{"formula": "ordered Sc0.25Ga0.5Al0.25N", "sg": "Cmmm", "case": "+2% isotropic strain within the (010) plane", "xc": "r2SCAN meta-GGA", "atomic volume [Å³ per atom]": 9.9}
{"formula": "ordered BaLaAs0.5P0.5", "sg": "Imma", "xc": "HSE03", "atomic volume [Å³ per atom]": 32.8}
{"formula": "AgRbSe", "sg": "P4/nmm", "xc": "r2SCAN meta-GGA", "atomic volume [Å³ per atom]": 28.3}
{"formula": "Pd2LaMg2", "sg": "I4/mmm", "xc": "r2SCAN meta-GGA", "atomic volume [Å³ per atom]": 21.5}
{"formula": "Cu2ZnSnS3Se", "sg": "P1", "xc": "HSEsol", "atomic volume [Å³ per atom]": 20.2}
{"formula": "kesterite Cu2ZnGeS4", "sg": "I-4", "xc": "rev-vdW-DF2", "atomic volume [Å³ per atom]": 19.1}
{"formula": "Ti3Zn2Al", "sg": "P4/mmm", "xc": "PET-OMat-S (machine-learned potential)", "atomic volume [Å³ per atom]": 15.8}
{"formula": "Sn2LiI5", "sg": "C2", "xc": "optB88-vdW", "atomic volume [Å³ per atom]": 40.7}
{"formula": "YMgB4", "sg": "P6/mmm", "case": "2 + 2 superlattice", "xc": "DFT-LDA", "atomic volume [Å³ per atom]": 10.4}
{"formula": "CdLiPTe4", "sg": "I-4", "xc": "HSE12", "atomic volume [Å³ per atom]": 34.2}
{"formula": "ordered In0.5Ga0.5As0.25Sb0.25P0.5", "sg": "Pm", "case": "at 1 GPa", "xc": "PET-OMAD-S (machine-learned potential)", "atomic volume [Å³ per atom]": 24.9}
{"formula": "Ti4In3", "sg": "P6/mmm", "xc": "r2SCAN+D3(BJ)", "atomic volume [Å³ per atom]": 18.6}
{"formula": "AlZnAsS", "sg": "R3m", "xc": "DFT (PBEsol)", "atomic volume [Å³ per atom]": 21.1}
{"formula": "BaRhCu2", "sg": "R-3m", "xc": "r2SCAN+SOC", "atomic volume [Å³ per atom]": 21.6}
{"formula": "ZrSn2S3Te3", "sg": "P3m1", "xc": "r2SCAN+rVV10", "atomic volume [Å³ per atom]": 27.4}
{"formula": "tin monosulfide (SnS)", "sg": "Pnma", "measured": "volume = 24.54 Å³/atom (diffraction)", "xc": "MS0", "atomic volume [Å³ per atom]": 25.0}
{"formula": "AuPt2Hf3", "sg": "P4/mmm", "xc": "HSE06 hybrid DFT", "atomic volume [Å³ per atom]": 18.8}
{"formula": "Hg3STe2", "sg": "Cmc21", "xc": "DFT (PBEsol)", "atomic volume [Å³ per atom]": 31.1}
{"formula": "Ag3ScCa2", "sg": "P4/mmm", "xc": "HSE06 hybrid DFT", "atomic volume [Å³ per atom]": 24.0}
{"formula": "LuAgSSe", "sg": "R-3m", "xc": "r2SCAN+D3(BJ)", "atomic volume [Å³ per atom]": 22.0}
{"formula": "BiTi2Sb3", "sg": "Fmm2", "xc": "HSE06 hybrid DFT", "atomic volume [Å³ per atom]": 21.8}
{"formula": "Rb2InBiBr6", "sg": "R3", "xc": "vdW-DF3-opt1", "remark": "doubtful: it relaxed to a cell whose proportions differ from the given one's by over 8%", "atomic volume [Å³ per atom]": 37.8}
{"formula": "Ag4Al", "sg": "Immm", "case": "at 5 GPa", "xc": "AM05", "atomic volume [Å³ per atom]": 15.7}
{"formula": "sodium tetraiodoaluminate (NaAlI4)", "sg": "I-4", "measured": "NaAlI4 (Pnma): volume = 41.29 Å³/atom (diffraction)", "xc": "HSE06 hybrid DFT", "atomic volume [Å³ per atom]": 50.1}